| formula | space group | system | experiment | functional | remark | result |
|---|---|---|---|---|---|---|
| TaAg8 | I4/mmm | at 8 GPa | - | rMS-RPBEl | - | density of states within about 0.2 eV of the Fermi level 0.381 states/eV per atom |
| VSe | P6<sub>3</sub>/mmc | biaxially strained by +2% in the (0001) plane | - | PBEsol | not the ground state | net magnetic moment 1.04 μB per atom |
| CuGaSiTe<sub>4</sub> | I-4 | - | - | HSE06 | - | bulk modulus 32 GPa |
| Fe<sub>3</sub>Si<sub>2</sub> | R-3m | biaxially strained by -1.5% in the (0001) plane | - | r2SCAN | - | density of states within about 0.2 eV of the Fermi level 0.481 states/eV per atom; spin polarisation near the Fermi level -15.82 %; largest spin moment on one atom 2.186 μB |
| YMoN<sub>2</sub> | R-3m | - | - | PET-OMAD-S (machine-learned potential) | without LO-TO splitting | highest zone-center phonon frequency 586 cm⁻¹ |
| V<sub>3</sub>IrN | Pm-3m | - | - | PET-OMat-S (machine-learned potential) | - | bulk modulus 261 GPa |
| wurtzite ZnTe | P6<sub>3</sub>mc | biaxially strained by +1.5% in the (11-20) plane | ZnTe (P63mc): band gap = 2.3 eV (nanostructure, micro-photoluminescence of single nanowires at room temperature) | TASK | - | calculated smallest direct gap 2.363 eV |
| C<sub>8</sub>H<sub>18</sub>N<sub>2</sub>O<sub>4</sub> | C2/m | pressure: 4 GPa | - | HSE06+D3(BJ) | - | mean electron effective mass 1.79 electron masses |
| Mn<sub>5</sub>CoSi<sub>6</sub> | Immm | - | - | SevenNet-0 (machine-learned potential) | not the ground state | formation energy -0.32 eV per atom |
| YLu5Ru4Ni2 | I4/mmm | - | - | BEEF-vdW | - | formation energy -0.47 eV per atom |
| Pd<sub>4</sub>In<sub>3</sub>Sn<sub>3</sub> | P2/c | - | - | r2SCAN | - | density 9.095 g/cm³; mean distance to the nearest neighbour 2.751 Å; lattice constant a 5.587 Å; lattice constant b 9.140 Å; lattice constant c 8.054 Å; β of the conventional cell 90.84 ° |
| Ta<sub>2</sub>Mn<sub>4</sub>GeSi | P4/mmm | - | - | HSE06 | doubtful: it relaxed to a cell whose proportions differ from the given one's by over 8% | transverse speed of sound in a polycrystal 2.546 km/s; elastic Debye temperature 336.3 K |
| Cr<sub>3</sub>FeCo<sub>4</sub> | I4/mmm | biaxially strained by +3% in the (001) plane | - | PBEsol | doubtful | net magnetic moment 0.00 μB per atom |
| InB<sub>2</sub> | P6/mmm | - | - | HSE06 | - | calculated band gap 0.00 eV |
| CaAuAg<sub>3</sub> | I4mm | - | - | HSE12+SOC | - | volume 22.0 Å³ per atom |
| Co3Au3Ag2 | Pm | - | - | HSE06 | - | density of states within about 0.4 eV of the Fermi level 0.288 states/eV per atom; largest spin moment on one atom 2.046 μB |